DFT results

r2SCAN+D3(BJ)-ATM run on Ga4Al4N7P (Cm), neutral point defect V_Ga (site 2 of 4), 32-atom host supercell (remark: doubtful: the moment doesn't fit the electron count, so bands are partly filled on this k-mesh) finished: calculated width of the largest electronic gap close to E_F = 0.927 eV, calculated gap between the highest occupied and lowest unoccupied levels = 0.000 eV
DFT-PBEsol run on Sn2TiO4 (P42/mbc), point defect Mn_Sn, 1 in every 8 substituted finished: calculated width of the largest electronic gap close to E_F = 0.961 eV, calculated gap between the highest occupied and lowest unoccupied levels = 0.961 eV [experiment: undoped Sn2TiO4 (P42/mbc): band gap 1.5 eV (powder, surface photovoltage spectroscopy)]
HSE12+SOC run on Sc2GaAl3N6 (P4mm), point defect Co_Al (site 3 of 3), 1 in every 12 substituted finished: calculated width of the largest electronic gap close to E_F = 2.254 eV, calculated gap between the highest occupied and lowest unoccupied levels = 2.254 eV
DD-RSH-CAM run on ordered In0.125Ga0.375Al0.5As (Pm), neutral point defect V_As (site 6 of 8), 64-atom host supercell finished: calculated width of the largest electronic gap close to E_F = 0.660 eV, total spin moment m_s of the cell = 1 μ_B, highest spin moment of any atom = 0.120 μ_B
DFT-HSE06 run on ilmenite CdSnO3 (R-3) finished: calculated width of the largest electronic gap close to E_F = 2.791 eV, calculated gap between the highest occupied and lowest unoccupied levels = 2.791 eV [experiment: band gap 3.07 eV (ilmenite)]
r2SCAN+D3(BJ) run on Na5CuO2Te (P4/mmm), point defect Sb_Te, 1 in every 4 substituted finished: calculated width of the largest electronic gap close to E_F = 1.276 eV, calculated gap between the highest occupied and lowest unoccupied levels = 0.000 eV
GW (G₀W₀@r2SCAN) run on CaAgAsO4 (I-4), neutral point defect Ag_As, 28-atom host supercell (remark: doubtful) finished: calculated width of the largest electronic gap close to E_F = 1.614 eV
DFT-HSE06 run on ordered Ga0.75Al0.25P0.625Sb0.375 (R3m), neutral point defect Ga_Al (site 2 of 2), 48-atom host supercell finished: calculated width of the largest electronic gap close to E_F = 0.308 eV, calculated gap between the highest occupied and lowest unoccupied levels = 0.308 eV
B3PW91 run on RbAcIn2Br6 (R3) finished: calculated width of the largest electronic gap close to E_F = 4.433 eV, calculated gap between the highest occupied and lowest unoccupied levels = 4.433 eV
DFT-PBEsol run on Cd2Zn4S3Se3 (Pmm2), neutral point defect V_Se (site 2 of 3), 24-atom host supercell finished: calculated width of the largest electronic gap close to E_F = 1.143 eV, calculated gap between the highest occupied and lowest unoccupied levels = 1.143 eV
LMBJ run on Zr3WN6 (Cmc21) finished: calculated width of the largest electronic gap close to E_F = 2.264 eV, calculated gap between the highest occupied and lowest unoccupied levels = 2.264 eV
DFT-HSE06 run on Hg2ZnS3 (C2) finished: calculated width of the largest electronic gap close to E_F = 2.500 eV, calculated gap between the highest occupied and lowest unoccupied levels = 2.500 eV
GW (G₀W₀@r2SCAN) run on BaSi4O9 (P-6c2), Pb substituting for Si (4-fold site), 1 in 8 finished: calculated width of the largest electronic gap close to E_F = 4.772 eV, calculated gap between the highest occupied and lowest unoccupied levels = 4.772 eV
DD-r2SCANH run on CdZn2SeTe2 (C222) finished: calculated width of the largest electronic gap close to E_F = 0.885 eV, calculated gap between the highest occupied and lowest unoccupied levels = 0.885 eV
DFT-HSE06 run on CdSnPAs (P1) finished: calculated width of the largest electronic gap close to E_F = 0.740 eV, calculated gap between the highest occupied and lowest unoccupied levels = 0.740 eV
HSE12 run on ordered In0.5Ga0.5P0.75As0.25 (Pm), neutral point defect P_As (next to 1 Ga and 3 In), 32-atom host supercell finished: calculated width of the largest electronic gap close to E_F = 1.647 eV, calculated gap between the highest occupied and lowest unoccupied levels = 1.647 eV
N12 run on corundum-type In2O3 (R-3c), Au substituting for In, 6.25% Au (remark: doubtful) finished: calculated width of the largest electronic gap close to E_F = 0.912 eV [experiment: undoped In2O3 (corundum (α), R-3c): optical gap 3.7 eV]
HSE03 run on wurtzite GaN finished: calculated width of the largest electronic gap close to E_F = 2.980 eV, calculated gap between the highest occupied and lowest unoccupied levels = 2.980 eV [experiment: band gap 3.5 eV (wurtzite)]
DFT-r2SCAN run on MgZn5S5Se (P3m1), Te substituting for Se, 1 in 4 finished: calculated width of the largest electronic gap close to E_F = 1.763 eV, calculated gap between the highest occupied and lowest unoccupied levels = 1.763 eV
WC run on CdZn2Se2Te (Cm), point defect Cl_Se (next to 4 Zn), 1 in every 12 substituted finished: calculated width of the largest electronic gap close to E_F = 0.697 eV, calculated gap between the highest occupied and lowest unoccupied levels = 0.000 eV
r2SCAN-L run on Na2SrO2 (P-3m1), point defect Y_Sr, 1 in every 6 substituted finished: calculated width of the largest electronic gap close to E_F = 2.554 eV, calculated gap between the highest occupied and lowest unoccupied levels = 0.000 eV
DFT-HSE06 run on CuHgF5 (P-1) (remark: doubtful) finished: calculated width of the largest electronic gap close to E_F = 2.305 eV
B3PW91 run on coesite (SiO2) finished: calculated width of the largest electronic gap close to E_F = 7.972 eV, calculated gap between the highest occupied and lowest unoccupied levels = 7.972 eV [experiment: SiO2 (phase not stated): band gap 9.0 eV (300 K)]
DFT-PBEsol run on rhombohedral LiNbO3 (R3c), point defect Cu_Li, dopant: Cu, 12.5% finished: calculated width of the largest electronic gap close to E_F = 1.506 eV, calculated gap between the highest occupied and lowest unoccupied levels = 1.506 eV [experiment: undoped LiNbO3 (ferroelectric, R3c): optical gap 3.78 eV (direct, optical absorption)]